| Compound | Space group | System | Theory | Result | observed |
|---|---|---|---|---|---|
| NaCdPO4 | I-4 | +1.5% isotropic strain within the (100) plane | LDA | volume 14.8 Å³/atom | unstrained NaCdPO4 (Pna21): volume = 12.71 Å³/atom (diffraction) |
| CsYTe2 | R3m | same cell size and shape as CsBiTe2 | r²SCAN | mean distance to the nearest neighbour 3.324 Å; mean distance from the Y site to its 6 nearest neighbours 3.150 Å | - |